Simulation summary

DFT-r2SCAN predicts that CsClF6 in No. 166 (remark: doubtful: two programs disagree under PBEsol) has a mean atomic volume of 17.9 Å³/atom.
DFT-HSE06 predicts that Sr2LaTaO6 in R-3 has an electron effective mass of 0.65 m_0.
DFT (LDA) gives CuCd2InSe4 (copper cadmium indium selenide) in No. 8 (+2% isotropic strain within the (010) plane) (remark: without LO-TO splitting) a top zone-centre optical mode of 205 cm⁻¹.
DFT-r2SCAN predicts that KBiO2 (potassium bismuth oxide) in No. 15 (+3% isotropic strain within the (010) plane) has a mean atomic volume of 19.7 Å³/atom. Measurements on unstrained KBiO2 (C2/c) find a volume of 18.92 Å³/atom (diffraction).